Simulation summary

ZrHgS2 (zirconium mercury sulfide) (R-3m) by r2SCAN+rVV10 → volume per atom 24.7 Å3/atom
Na2SiAsP (Ima2) by DFT (PBEsol) → volume per atom 22.7 Å3/atom
MnAl6 intermetallic (Cmcm), under uniaxial strain of -2.25% in the [001] direction by r2SCAN+rVV10 → volume per atom 14.7 Å3/atom
GaBNSb (P3m1) by r2SCAN+rVV10 → volume per atom 15.4 Å3/atom
WGe2 (tungsten germanide) (I4/mmm) by DFT (PBEsol) → volume per atom 14.9 Å3/atom
Ag3Rh3Ir6Al4 (Cm), at 2 GPa by r2SCAN meta-GGA → volume per atom 14.4 Å3/atom
KLi2IrH6 (potassium lithium iridium hydride) (P-3m1) by DFT-LDA → volume per atom 12.5 Å3/atom
Ag4Mg5Tl intermetallic (P4/mmm), +4.5% (001) biaxial strain by DFT (PBEsol) → volume per atom 19.4 Å3/atom
PbZnSSe (P2/m) by PET-OMAD-S (machine-learned potential) → volume per atom 22.6 Å3/atom
spinel ZnGa2O4 (Fd-3m), +1% biaxial strain in the (001) plane by r2SCAN meta-GGA → volume per atom 10.5 Å3/atom
TiNb3W3Al (R3), +0.75% uniaxial strain along [11-20] by r2SCAN meta-GGA → volume per atom 16.7 Å3/atom
cubic perovskite SrTiO3 by mBEEF → volume per atom 12.0 Å3/atom [observed: volume 11.85 Å³/atom (diffraction)]
CaTe (Pm-3m), at 1 GPa by r2SCAN50 → volume per atom 29.3 Å3/atom [observed: CaTe (Fm-3m) at ambient pressure: volume 31.93 Å³/atom (diffraction)]
BeAg2SiTe3S (P1) by DFT (PBEsol) → volume per atom 24.8 Å3/atom
La3CoGa5 intermetallic (P-62m) by r2SCAN meta-GGA → volume per atom 21.9 Å3/atom
inverse Heusler Ti2FeGa, under uniaxial strain of +1.2% in the [111] direction by DFT (PBEsol) → volume per atom 13.5 Å3/atom